Calculations on triclinic Cs$_2$Os$_4$O$_{11}$N (P1) (small pair separation) with r2SCAN meta-GGA yield a shortest distance between the two N atoms of 2.434 Å. Calculations on ScGa3O6 (R3) with PW91 (remark: doubtful) yield a hole mass (harmonic mean over directions) of 2.210 m_e. Calculations on Heusler TiAlRu$_2$ (Fm-3m) with r2SCAN meta-GGA yield a density of states within about 0.2 eV of the Fermi level of 0.845 states/eV per atom and a mean Fermi velocity of 3.459 10⁵ m/s. Calculations on cubic K$_2$TaAsO$_6$ (Fm-3m) with MACE-MPA-0 (machine-learned potential) yield an energy of formation of -2.10 eV per atom. Calculations on monoclinic ordered In$_{0.75}$Ga$_{0.25}$Se (P2$_1$/m) with PBE+D3(BJ) yield a mean electron mass of 0.08 electron masses. Calculations on orthorhombic MoW$_2$O$_9$ (Cmmm) with r2SCAN+rVV10 (remark: doubtful: the cell and its end members may not have kept one structure) yield an energy of mixing from WO3 and MoO3 in the P6/mmm structure of 0.972 meV/atom. With PBE+D3(BJ), we obtain for a sheet of SiS2 (P42/nmc) (2 layers) a theoretical band gap of 1.62 eV. With DFT (PBE), we obtain for monoclinic Ta$_5$Nb (P2/m) a density of states within about 0.2 eV of the Fermi level of 1.302 states/eV per atom. Calculations on a freestanding sheet of hexagonal InTe (P6$_3$/mmc) (1 monolayer) with HSE06@PBE yield an ionization potential of 5.80 eV. Calculations on the (0001) surface plane of hexagonal BaSn$_3$ (P6$_3$/mmc) (d$_{slab}$ = 5.4 Å) with DFT (PBEsol) yield a mean distance to the nearest neighbour of 3.194 Å, a distance between the film's outermost nuclei of 3.149 Å and a shortest distance between two atoms of 3.049 Å. With DFT (PBE), we obtain for As substituting for Se in Cd4S3Se (Amm2) (1 in 4) a net spin moment of the cell of 0.926 μB and a largest spin moment on one atom of 0.216 μB. Calculations on silicon-site gallium in 3C-SiC (substituted fraction x = 1/27) with PET-OMat-S (machine-learned potential) yield a substitution energy of 2.25 eV. With PBE+D3(BJ), we obtain for the (11-20) surface of Al5AsSb4 (R3m) (4.3 Å film) an electron affinity of 3.50 eV. With r2SCAN meta-GGA, we obtain for the (11-20) surface plane of trigonal In$_3$NPAs (P3m1) (d$_{slab}$ = 4.0 Å) a mean distance to the nearest neighbour of 2.303 Å, a distance between the film's outermost nuclei of 2.941 Å and a shortest distance between two atoms of 2.068 Å. With HSE06@PBE, we obtain for tetragonal LaLiOS (P4/nmm) a theoretical widest gap near the Fermi level of 4.341 eV and a theoretical gap between filled and empty levels of 4.341 eV. With PW91, we obtain for cubic CdTe a volume of 35.7 Å³ per atom. In experiments on it, the volume is 34.01 Å³/atom (diffraction).